Calculated properties

* Ti2CO2 in I-4m2: LDA calculated minimum direct energy gap 0.797 eV
* cubic Laves phase Au2Bi, neutral Bi-site vacancy, 24-atom host supercell: PBE+D3 N(E) within ~0.4 eV of EF 0.329 states/eV per atom
* Ni2PdPt2 in Cm: GGA-PBEsol magnetization M 0.48 μB per atom
* CuPt-ordered AlInP2(11-20), film 4.1 angstroms in thickness: HSE06@PBE conduction band minimum below the vacuum level 3.40 eV
* Ga2InN3 in I-4m2, neutral In-site vacancy, 30-atom supercell, referenced to the pure elements: GGA-PBEsol formation energy 5.80 eV
* GaInO3 in R32: PBEsol+D3(BJ) average volume per atom 11.1 A^3/atom [measured: GaInO3 (P63/mmc): volume 11.42 Å³/atom (diffraction)]
* C2SiTi in Cm, N on the C site (site 3 of 10), substituted fraction x = 1/20: GGA-PBEsol (remark: doubtful) total spin magnetic moment of the cell 0.294 μB, maximum atom-resolved spin moment 0.041 μB
* HfN4TiZr2 in Pmm2: LDA N(E) within ~0.4 eV of EF 0.374 states/eV per atom
* MoS4W in Pmma, 2D slab, 1 monolayer: LDA (remark: doubtful: it includes the strain energy of another functional's geometry) formation energy per atom -1.03 eV atom⁻¹
* CO6Si2 in C222: r²SCAN (remark: doubtful: it includes the strain energy of another functional's geometry) mixing enthalpy with respect to P6222 SiO2 and P6222 CO2 -10.68 meV/atom
* Cl6FeRu in R3, 2D slab, 1 monolayer: rev-vdW-DF2 maximum atom-resolved spin moment 3.677 μB
* HgSSeZn(11-20) in P3m1, film 10.1 angstroms in thickness: GGA-PBEsol calculated energy band gap 1.05 eV
* MgO2Zn in P3m1, neutral O-site vacancy (next to 4 Mg), 32-atom host supercell: GGA-PBE average displacement of first-nearest-neighbor atoms away from the defect site 0.014 angstrom, maximum host-atom displacement 0.021 angstrom
* PtSb2(10-10) in P-3m1, film 13.8 angstroms in thickness: r²SCAN E_vac − EF 4.65 eV
* Ge2SiSn in I-42d, neutral Ge antisite on the Sn site, -3% biaxial (001) strain, 32-atom supercell, elemental reference states: GGA-PBE (remark: doubtful: it includes the strain energy of another functional's geometry) formation energy -0.28 eV
* Hf2SSe3 in P3m1: PBE+D3(BJ) cell parameter a 3.688 angstrom, length of lattice vector c 23.96 angstrom
* BiSbSe3 in R3m, sheet, 3 layers: PBE+D3(BJ) calculated energy band gap 0.25 eV
* SeTeZn2 in P3m1: HSE06@PBE calculated minimum direct energy gap 1.364 eV [measured: ZnSe0.5Te0.5 (alloy, F-43m): band gap 2.3 eV]
* A15 SbTa3: GGA-PBE bulk modulus 188 GPa
* Ga3Mg in P63/mmc, neutral Mg-site vacancy, 24-atom cell, Mg-rich growth conditions: BLYP (remark: doubtful: it includes the strain energy of another functional's geometry) formation energy -0.53 eV
* Al3CuNi in P3m1, Co on the Ni site, dopant: Co, 16.7%: GGA-PBE cell parameter a 4.105 angstrom, length of lattice vector c 4.922 angstrom, average bond length at the dopant site (11 nearest neighbors) 2.554 angstrom, lattice volume change on a per-atom basis -0.136 %
* InO4ScZn(11-20) in R3m, film 6.8 angstroms in thickness: GGA-PBEsol average nearest-neighbor distance ⟨dNN⟩ 1.971 angstrom, distance between the top and bottom atomic planes of the slab 5.258 angstrom, minimum atomic pair distance r_min 1.880 angstrom
* MoSeTe in P-3m1, 2D slab, 3 ML: rev-vdW-DF2 calculated energy band gap 0.51 eV
* Al5N2P2As in R3m, (11-20) surface, 7.1 Å film: r²SCAN (remark: doubtful: it includes the strain energy of another functional's geometry) surface energy σ 0.41 J/m2
* MoNiSi(110) in F-43m, film 9.9 angstroms in thickness: GGA-PBE magnetization M 0.31 μB per atom
* Mg3ZnS4 in P4/mmm, (110) surface, 7.6 Å film: LDA conduction band minimum below the vacuum level 4.18 eV
* InGa5As6 in Cm, Fe substituting for Ga (site 4 of 5), 20% Fe: GGA-PBEsol (remark: doubtful: the moment doesn't fit the electron count, so bands are partly filled on this k-mesh) calculated HOMO-LUMO gap 0.000 eV
* Cs3I4La3Si2 in Cc, Ba on the La site (site 1 of 3), substituted fraction x = 1/6: GGA-PBE cell parameter a 10.36 angstrom, lattice parameter b 14.64 angstrom, length of lattice vector c 15.71 angstrom, average bond length at the dopant site (2 nearest neighbors) 3.277 angstrom, lattice volume change on a per-atom basis 3.020 %
* Al in I4/mmm, substitutional Ag, substituted fraction x = 1/36: r²SCAN (remark: doubtful: it includes the strain energy of another functional's geometry) energy of substitution 0.23 eV
* FeNi in P-6m2: GGA-PBEsol magnetization M 1.54 μB per atom [measured: Fe0.5Ni0.5 (alloy, Fm-3m): saturation moment per atom 1.69 μB (experimental value quoted from Swartzendruber et al.)]
* Sb2Se3 in Pnma, 2D slab, 2 ML: HSE03 conduction band minimum below the vacuum level 4.19 eV [measured: Sb2Se3 (Pnma): electron affinity 4.15 eV]
* AsNb2P(010) in Imm2, film 5.1 angstroms in thickness: PBE+rVV10L (remark: doubtful: it includes the strain energy of another functional's geometry) surface energy σ 2.73 J/m2